rhombohedral NdOF / DFT-PBEsol / cell volume per atom 14.3 Å3/atom; vs lab value: volume = 14.74 Å³/atom (diffraction)
orthorhombic CrVO4 (space group Cmcm), +2.4% biaxial strain in the (010) plane / DFT-PBEsol (remark: not the ground state) / maximum distance from O to its first-shell neighbors 2.010 Å / ε⊥ (normal to the (010) plane) -2.442 %